{"compound": "orthorhombic CuCo2O2S2", "space_group": "Imma", "method": "SevenNet-0 (machine-learned potential)", "remark": "doubtful: it relaxed to a cell whose proportions differ from the given one's by over 8%", "frequency of the lowest Γ-point optical mode (negative values denote imaginary frequencies) [cm-1]": -59.32}
{"compound": "triclinic Ba3B6Ge2O16", "space_group": "P-1", "system": "biaxial ε∥ = -1%, (001) plane", "method": "GGA-PBEsol", "a-axis length [Å]": 5.046, "b lattice parameter [Å]": 7.569, "unit-cell parameter c [Å]": 8.667, "volumetric mass density [g/cm3]": 4.624, "mean nearest-neighbor separation [Å]": 1.597, "shortest O–neighbor distance in the first coordination shell [Å]": 1.340}
{"compound": "CoCl2", "system": "sheet, +4% uniaxial strain along a shortest lattice vector, other dimensions held", "method": "r²SCAN", "highest spin magnetic moment among all atomic sites [Bohr magnetons]": 2.639}
{"compound": "Sc2SeTe2", "system": "sheet, uniaxially strained in-plane by +2%, normal to a shortest lattice vector", "method": "PET-MAD-S 1.6 (machine-learned potential)", "strain energy [meV per atom]": 2.509, "2D uniaxial stress σ (positive in tension) [N/m]": 1.385}
{"compound": "SrFePbBi", "space_group": "I4/mmm", "method": "GGA-PBEsol", "a-axis length [Å]": 4.449, "unit-cell parameter c [Å]": 21.92, "volumetric mass density [g/cm3]": 8.567, "mean nearest-neighbor separation [Å]": 2.958}
{"compound": "tetragonal ordered ZnS0.5Se0.5", "space_group": "P-4m2", "method": "HSE", "calculated direct band gap [eV]": 2.648}
{"compound": "SnCd3Se3Te", "space_group": "Pm", "system": "on the lattice of SnGe3Se3Te", "method": "LDA", "density of states N(E) averaged over approximately EF ± 0.2 eV [states/eV per atom]": 0.175}
{"compound": "Pd3Rh", "space_group": "Pm-3m", "method": "SevenNet-l3i5 (machine-learned potential)", "K0 [GPa]": 178}
{"compound": "delta-MgB2H8", "system": "biaxial ε∥ = -1%, (100) plane", "method": "r²SCAN", "remark": "doubtful", "hole eff. mass (directional harmonic avg.) [m_e]": 1.998}
{"compound": "Ga3P2As", "space_group": "Imm2", "method": "GFN1-xTB (tight binding)", "G_Hill [GPa]": 35.93, "Hill-averaged Young's modulus [GPa]": 91.01}
{"compound": "hexagonal-diamond Ge", "space_group": "P63/mmc", "method": "GGA-PBE", "remark": "without LO-TO splitting", "maximum zone-center phonon frequency (no LO-TO splitting) [cm-1]": 277, "lab value": "highest zone-centre phonon = 299 cm⁻¹ (4-layer polytype, powder, Raman)"}
{"compound": "HfMoCN", "space_group": "P3m1", "method": "MACE-MPA-0 (machine-learned potential)", "volume per atom [A^3/atom]": 11.5}
{"compound": "orthorhombic Mn2PtGa", "space_group": "Pmmm", "system": "[010] axis strained uniaxially by -2%", "method": "GGA-PBEsol", "density of states N(E) averaged over approximately EF ± 0.4 eV [states/eV per atom]": 0.766, "highest spin magnetic moment among all atomic sites [Bohr magnetons]": 3.063, "strain energy [meV per atom]": 2.336, "axial stress under uniaxial loading (tensile positive) [GPa]": -2.677}
{"compound": "monoclinic Hg4SSe2Te", "space_group": "Pm", "method": "PET-MAD-S 1.6 (machine-learned potential)", "remark": "without LO-TO splitting", "maximum zone-center phonon frequency (no LO-TO splitting) [cm-1]": 239}
{"compound": "SrMg2As2", "space_group": "P-3m1", "method": "SCAN", "heat of formation [eV/atom]": -1.12}
{"compound": "PtCoB2", "space_group": "P21/m", "method": "PET-OMat-S (machine-learned potential)", "remark": "without LO-TO splitting", "maximum zone-center phonon frequency (no LO-TO splitting) [cm-1]": 765}